DFT results

According to DFT (LDA), AuInSe₂ (space group R3̄m, rhombohedral) has an atomic volume of 21.6 Å^3/atom. According to PET-MAD-S 1.6 (machine-learned potential), PoSe₃ (space group Im3̄m, cubic) (biaxially strained by +1.5% in the (001) plane) has an atomic volume of 26.5 Å^3/atom. According to r²SCAN+D3(BJ), Cu₂AsCl (space group P3m1, trigonal) (at 3 GPa) has an atomic volume of 16.1 Å^3/atom. At the DFT (PBEsol) level, NaZn₂AlSe₄ (space group Aem2, orthorhombic) shows an atomic volume of 24.4 Å^3/atom. At the optB88-vdW level, WLi6 (space group Fm-3m) (remark: doubtful: a missing or small moment may come from starting with too little spin, or none) shows an atomic volume of 18.7 Å^3/atom. According to rVV10, C₆FCl₂N₃O₆ (space group C2, monoclinic) (at 1.5 GPa) has an atomic volume of 13.1 Å^3/atom. According to PET-OMat-S (machine-learned potential), CoNi₃Sn₂ (space group P3̄m1, trigonal) has an atomic volume of 13.9 Å^3/atom. According to HSE06+D3, C₁₆H₁₁ITe (space group P1, triclinic) has an atomic volume of 12.5 Å^3/atom. At the DFT (PBEsol) level, Ta₇In (space group Cmmm, orthorhombic) shows an atomic volume of 18.0 Å^3/atom. At the MACE-MPA-0 (machine-learned potential) level, NbV₃Mo₂Si₂ (space group Pmm2, orthorhombic) (uniaxial strain ε = +1.5% along [010]) shows an atomic volume of 14.5 Å^3/atom. According to DFT (PBEsol), antifluorite rubidium oxide (at 1.5 GPa) has an atomic volume of 23.7 Å^3/atom. Measurements on Rb2O (Fm-3m) at ambient pressure find a volume of 25.52 Å³/atom (diffraction). According to DFT (PBEsol), ordered Cd₀.₆Zn₀.₄S (space group I4̄m2, tetragonal) has an atomic volume of 22.4 Å^3/atom. At the DFT (PBEsol) level, Nb₃Fe₂Au (space group P4/mmm, tetragonal) shows an atomic volume of 14.9 Å^3/atom. According to WC, ordered Si₀.₅Sn₀.₅ (space group P6₃mc, hexagonal) (biaxially strained by +2% in the (0001) plane) has an atomic volume of 28.2 Å^3/atom. According to hybrid DFT (HSE06), Nb₄Co₃Ni₃Cu₂ (space group Pm, monoclinic) has an atomic volume of 12.7 Å^3/atom. According to DFT (r2SCAN), Fe3Cd (space group Pm-3n) has an atomic volume of 14.1 Å^3/atom.